First-principles data

| Crystal | Symmetry | Theory | Result | observed |
|---|---|---|---|---|
| NaNH2 | No. 40 | r²SCAN+rVV10 | V/N 8.7 A^3/atom | NaNH2 (Fddd): volume 11.79 Å³/atom (diffraction) |
| lanthanum ruthenium rhodium silicide LaRuRhSi2 | No. 119 | GGA-PBEsol | resistivity of a square wire of width 8 nm at 300 K 18.2 μΩ cm | - |
| Sr3H3I2Br | Pmm2 | r²SCAN+rVV10 | ΔHf -1.46 eV atom⁻¹ | - |
| nickel beryllium phosphide Ni2BeP2 | No. 115 | r²SCAN | V/N 12.0 A^3/atom | - |